DFT results

We ran rVV10 on ordered W0.25Mo0.75O3 [Pm] (-1.2% biaxial strain in the (001) plane) (remark: doubtful) and found that its cell length c is 14.43 Å and its ε_⊥ (normal to the (001) plane) is 1.949 %. When AuBiH4 [Cmmm] (at 3 GPa) is calculated with PBE+D3(BJ) (remark: doubtful), the cell length c is 3.275 Å and the mean NN distance is 1.879 Å. When unstrained CuInO2 (R-3m) is measured, a = 3.292, c = 17.388 Å (diffraction). We ran DFT (PBEsol) on delafossite CuInO2 [R-3m] (-1.6% biaxial strain in the (11-20) plane) and found that its cell length c is 17.03 Å, its volumetric mass density is 6.475 g cm⁻³, its mean NN distance is 1.893 Å, its distance from indium to the closest atom in its first coordination shell is 2.157 Å, its distance from In to its farthest first-shell neighbor is 2.183 Å and its ε_⊥ (normal to the (11-20) plane) is 1.768 %. We ran DFT (PBE) on RuZrMo4N6 [P3m1] (+1% uniaxial strain along [1-100]) and found that its cell length c is 17.01 Å, its volumetric mass density is 8.751 g cm⁻³, its mean NN distance is 2.156 Å, its distance from ruthenium to the closest atom in its first coordination shell is 2.076 Å, its distance from Ru to its farthest first-shell neighbor is 2.260 Å and its mean transverse normal strain is -0.279 %. Experiment gives unstrained Hf (HCP, P63/mmc) a = 3.188, c = 5.042 Å. Experiment gives unstrained Hf (hex, P63/mmc) a density of 13.1 g/cm³. When hcp Hf (+1.5% biaxial strain in the (10-10) plane) is calculated with DFT (PBEsol), the cell length c is 5.064 Å, the volumetric mass density is 13.51 g cm⁻³, the mean NN distance is 3.121 Å, the distance from hafnium to the closest atom in its first coordination shell is 3.121 Å, the distance from Hf to its farthest first-shell neighbor is 3.204 Å and the ε_⊥ (normal to the (10-10) plane) is -1.056 %. Measurements on unstrained Cd (hcp, P63/mmc) find a = 2.973, c = 5.618 Å (300 K). We ran DFT (PBE) on hexagonal close-packed Cd (+1% biaxial strain in the (0001) plane) (remark: doubtful) and found that its cell length c is 5.625 Å, its distance from Cd to its farthest first-shell neighbor is 3.323 Å and its ε_⊥ (normal to the (0001) plane) is -1.187 %. Experiment gives unstrained Th3Si2 (D5a, P4/mbm) a density of 9.8 g/cm³ (calculated from lattice constants, X-ray). Experiment gives unstrained Th3Si2 (P4/mbm) a = 7.835, c = 4.154 Å (diffraction). We ran DFT (r2SCAN) on Th3Si2 [P4/mbm] (-1% biaxial strain in the (100) plane) and found that its cell length c is 4.127 Å, its volumetric mass density is 9.841 g cm⁻³, its mean NN distance is 2.859 Å, its distance from thorium to the closest atom in its first coordination shell is 3.087 Å, its distance from Th to its farthest first-shell neighbor is 3.556 Å and its ε_⊥ (normal to the (100) plane) is 0.693 %. We ran DFT (PBEsol) on Sr2ZrTiO6 [I4/m] (+0.75% biaxial strain in the (100) plane) and found that its cell length c is 8.145 Å, its volumetric mass density is 5.290 g cm⁻³, its mean NN distance is 2.105 Å, its distance from zirconium to the closest atom in its first coordination shell is 2.080 Å, its distance from Zr to its farthest first-shell neighbor is 2.091 Å and its ε_⊥ (normal to the (100) plane) is -0.556 %.